At the PBEsol level, copper germanium sulphide (Cu2GeS3) (No. 8) shows a formation enthalpy of -0.30 eV atom⁻¹. Experiment gives Cu2GeS3 (Cc) a formation enthalpy of -213.7 kJ/mol, or -0.3691 eV/atom (298 K, EMF with Cu4RbCl3I2 solid electrolyte).